| crystal | space group | system | functional | remark | result | experiment |
|---|---|---|---|---|---|---|
| AuCoF$_{6}$ | - | neutral gold vacancy in a sheet, supercell size: 32 atoms | HSE06 | - | work function 8.26 eV | - |
| tetragonal V$_{2}$Ir$_{3}$Al | P4/mmm | - | rev-vdW-DF2 | - | density of states within about 0.4 eV of the Fermi level 0.775 states/eV per atom | - |
| tetragonal Y$_{2}$Ge$_{3}$N$_{4}$O$_{3}$(1 0 0) | P-42$_{1}$m | 11.7 Å thick film | HSE06 | - | surface energy 1.85 J/m² | - |
| orthorhombic LaNiAuSn$_{2}$ | Cmme | arsenic atom occupying a tin lattice site (5-fold site), 1-in-12 replacement | PBEsol | - | substitution energy -0.17 eV | - |
| hexagonal BaNi$_{4}$Ga$_{6}$ | P-6m2 | neutral gallium vacancy (12-fold site), supercell size: 33 atoms | r2SCAN+rVV10 | - | density of states within about 0.4 eV of the Fermi level 0.452 states/eV per atom | - |
| rhombohedral Zr$_{2}$GaC | R3m | - | r2SCAN | - | formation energy -0.83 eV per atom | - |
| hexagonal Mo$_{2}$AlN | P6$_{3}$/mmc | - | rSCAN | - | density of states within about 0.4 eV of the Fermi level 0.600 states/eV per atom | - |
| hexagonal YScPd(10-10) | P-62m | 18.3 Å thick film | PBEsol | - | density of states within about 0.2 eV of the Fermi level 1.269 states/eV per atom | - |
| monoclinic NaAsS$_{2}$(1 0 0) | C2/c | 13.2 Å thick film | TASK | - | electron affinity 2.94 eV | - |
| TaPd2Cu | P4/mmm | - | LDA | - | density of states within about 0.2 eV of the Fermi level 0.581 states/eV per atom; mean Fermi velocity 4.655 10⁵ m/s | - |
| Cd3ZnS3Te | Cm | (010) surface, 4.1 Å film | PBEsol | - | electron affinity 3.53 eV | - |
| trigonal U$_{2}$AsN$_{2}$ | P-3m1 | neutral uranium vacancy, 30-atom simulation cell, with respect to the elemental phases | PBEsol | - | formation energy 4.83 eV | - |
| Tl2RuCl2Br4 | C2/m | - | PBEsol | - | density of states within about 0.2 eV of the Fermi level 0.539 states/eV per atom; spin polarisation near the Fermi level -91.39 %; largest spin moment on one atom 1.200 μB | - |
| orthorhombic ordered GeSe$_{0.5}$Te$_{0.5}$ | Pmc2$_{1}$ | two-dimensional crystal, 1-layer | r2SCAN+rVV10 | doubtful | ionization potential 4.44 eV | - |
| RhCoNiAl3 | P3m1 | - | LDA | - | density of states within about 0.2 eV of the Fermi level 0.702 states/eV per atom; largest spin moment on one atom 0.000 μB | - |
| WMoS2Se2 | C2/m | - | HSEsol | - | theoretical smallest direct gap 1.998 eV | WMoS2Se2 (alloy, P63/mmc): optical gap = 1.74 eV (nanostructure, UV-Vis absorbance) |